Computed values

Q: What does DFT (LDA) give for MnZn3 (space group P4/mmm) ((001)-plane biaxial strain: -0.8%)?
A: The V/N is 12.6 Å3/atom.
As measured, unstrained MnZn3 (Pm-3m) has a volume of 14.38 Å³/atom (diffraction).

Q: What does DFT-PBEsol give for ScTaO4 (scandium orthotantalate) (space group Cmmm)?
A: The V/N is 11.8 Å3/atom.

Q: What does PET-OMAD-S (machine-learned potential) give for LiW6Se8 (space group R-3)?
A: The V/N is 19.9 Å3/atom.

Q: What does PET-OMAD-S (machine-learned potential) give for Co2ZrSi6 (space group P-3m1) ((11-20)-plane biaxial strain: +1%)?
A: The V/N is 14.5 Å3/atom.

Task: estimate the DFT-PBEsol result for MgCrO4 (space group Cmcm) (-2% uniaxial strain along [001]).
Answer: V/N 11.9 Å3/atom
In the lab, unstrained MgCrO4 (Cmcm) shows a volume of 11.78 Å³/atom (diffraction).

Q: What does DFT (LDA) give for BiSe3 (space group P4/mmm)?
A: The V/N is 24.6 Å3/atom.

Q: What does PET-OMat-S (machine-learned potential) give for K2OsBr6 (dipotassium hexabromoosmate) (space group Fm-3m) (-2% [001] uniaxial strain)?
A: The V/N is 32.5 Å3/atom.
Experimentally, unstrained K2OsBr6 (Fm-3m) has a volume of 30.35 Å³/atom (diffraction).

Task: estimate the DFT-PBE result for CaPbCrNbO6 (space group F-43m).
Answer: V/N 12.4 Å3/atom

Task: estimate the PET-OMat-S (machine-learned potential) result for LiNbO3 (space group Pm-3m).
Answer: V/N 12.7 Å3/atom
As measured, LiNbO3 (R3c) has a volume of 10.62 Å³/atom (diffraction).

Q: What does PET-MAD-S 1.6 (machine-learned potential) give for ZrWO5 (space group Pm) ((001)-plane biaxial strain: +2%)?
A: The V/N is 14.0 Å3/atom.

Task: estimate the DFT-PBE result for Sc2TaNbO8 (space group Immm).
Answer: V/N 12.1 Å3/atom

Q: What does PBE+D3(BJ) give for LiBeBi (space group P4/nmm)?
A: The V/N is 17.9 Å3/atom.